When intermetallic LaCuZn in Pnma is calculated with DFT (PBE), the heat of formation is -0.3 eV per atom. We ran r2SCAN meta-GGA on intermetallic LaPt2Al2 in P4/nmm and found that its volume per atom is 20 Å³/atom. When tondiite Cu3Mg(OH)6Cl2 is calculated with r2SCAN+rVV10, the volume per atom is 10 Å³/atom. In experiments on Cu3Mg(OH)6Cl2 (P-3m1), the volume is 10.88 Å³/atom (293 K, diffraction). When Pb2(BF4)F3 in Cc is calculated with DFT (PBE), the heat of formation is -2.6 eV per atom. When β-lithium boron nitride is calculated with derived from r2SCAN and from the RPA on formation and cohesion (on PBE's orbitals), the formation-energy correction from the random phase approximation is 0.05 eV per atom. When CuCrF6 in P-1 is calculated with HSE06 hybrid DFT, the volume per atom is 13 Å³/atom. We ran r2SCAN+U on niobium vanadium fluoride (NbVF7) in Cmcm and found that its volume per atom is 14 Å³/atom. When K3BiO4 in P-1 is calculated with r2SCAN meta-GGA, the density is 4.28 g/cm³, the energy relative to competing phases is -49 meV per atom and the cohesive energy of the solid is 3.46 eV per atom. When TiRhZnAl in F-43m is calculated with r2SCANh, the computed E_g (direct) is 1.51 eV and the density is 7.13 g/cm³. When lithium tin fluoride (LiSnF3) in P6_3mc is calculated with r2SCAN with spin-orbit coupling, the VB-edge spin splitting Δ_v from r2SCAN is 4 meV, the CB-edge spin splitting Δ_c from r2SCAN is 2 meV and the valley splitting Δ_v of the valence band edge at the r²SCAN level is 4 meV. We ran HSE06 hybrid DFT on magnesium cadmium arsenide (MgCd2As2) in P-3m1 and found that its volume per atom is 22 Å³/atom. When manganese selenide (Mn2Se3) in Immm is calculated with r2SCAN meta-GGA, the volume per atom is 22 Å³/atom. We ran r2SCAN+rVV10 on Tl2CaGeTe4 in I-42m and found that its density is 6.57 g/cm³, its energy relative to competing phases is 50 meV per atom and its cohesive energy of the solid is 3.24 eV per atom. We ran r2SCAN+rVV10 on K2OsO2(OH)4 in I4/m and found that its computed VBM–CBM gap is 1.3 eV. When magnesium manganese titanium oxide (MgMnTiO4) in Imma is calculated with r2SCAN+U, the largest local moment is 4.02 Bohr magnetons, the J_s is 0.00 T and the energy advantage of parallel spin alignment over the best alternative arrangement is -10 meV per magnetic atom. We ran r2SCAN meta-GGA on intermetallic ScCr2Be6 in R-3m and found that its bulk elastic modulus is 109 GPa. We ran r2SCAN+rVV10 on RbCuHgS2 in I-4m2 and found that its volume per atom is 23 Å³/atom. When manganese nickel germanide (Mn2Ni3Ge3) in P6_3/mcm (NM calculation) is calculated with r2SCAN meta-GGA, the computed VBM–CBM gap is 0.0 eV. We ran r2SCAN meta-GGA on iron nickel silicide (FeNiSi) in Pnma and found that its largest local moment is 2.32 Bohr magnetons, its J_s is 0.00 T, its modulus of the electron spin polarization P(E_F) is 0.0 % and its energy advantage of parallel spin alignment over the best alternative arrangement is -18 meV per magnetic atom. When BiHgOBr in P4/nmm is calculated with HSE06 hybrid DFT, the computed E_g (direct) is 1.04 eV. We ran r2SCAN meta-GGA on calcium cobalt boride (CaCo3B2) in P6/mmm and found that its density is 6.25 g/cm³, its energy relative to competing phases is 47 meV per atom, its cohesive energy of the solid is 4.99 eV per atom and its DOS(E_F) is 0.27 per eV per atom. When yttrium beryllium oxide (Y2Be4O7) in P-4 is calculated with r2SCAN meta-GGA, the density is 4.06 g/cm³, the energy relative to competing phases is 249 meV per atom and the cohesive energy of the solid is 6.40 eV per atom. When alpha-UB2C is calculated with r2SCAN meta-GGA, the heat of formation is -0.5 eV per atom. When silver nickel fluoride (AgNiF3) in R-3 is calculated with r2SCAN+U (remark: the magnetic order is undecided), the largest local moment is 1.74 Bohr magnetons, the J_s is 0.35 T and the energy advantage of parallel spin alignment over the best alternative arrangement is 0.0 meV per magnetic atom. When cesium iron oxide (CsFeO2) in I-42d is calculated with r2SCAN+U, the largest local moment is 3.67 Bohr magnetons and the J_s is 0.00 T. When CsFeO2 (Pbca) is measured, the ordered moment is 3.9 μB (for Fe, neutron powder diffraction). When EuTiO3(OH) in C2/m is calculated with DFT (PBEsol), the f → unoccupied band transition energy within Hubbard-I is 8.4 eV. We ran r2SCAN+rVV10 on sodium gold antimonide (Na2AuSb) in Cmcm and found that its shear modulus G is 16 GPa and its tensile modulus is 41 GPa. We ran HSE06+D3 on platinum dioxide (PtO2) in P-31m and found that its heat of formation is -0.3 eV per atom. Experiment gives PtO2 (phase not stated) a formation enthalpy of -134 kJ/mol (298 K). We ran r2SCAN meta-GGA on UIr in I213 and found that its bulk elastic modulus is 222 GPa. When Rb3As2I9 in P-3m1 is calculated with r2SCAN+rVV10, the volume per atom is 40 Å³/atom. When Ge3O3(BO3)2 in R32 (NM calculation) is calculated with DFT (PBE), the density is 2.87 g/cm³ and the cohesive energy of the solid is 5.56 eV per atom. When tantalum rhenium cobalt phosphide (Ta2ReCoP2) in Pmc2_1 is calculated with r2SCAN meta-GGA, the density is 13.70 g/cm³, the energy relative to competing phases is 89 meV per atom, the cohesive energy of the solid is 6.48 eV per atom and the DOS(E_F) is 0.28 per eV per atom.